Simulation summary

Crystal & Space group & Theory & V/N [Å^3/atom] & experimental value \\
\hline
cubic Zr$_{3}$Sn & Pm$\bar{3}$m & rSCAN & 22 & Zr3Sn (Pm-3n): volume = 22.31 Å³/atom (diffraction) \\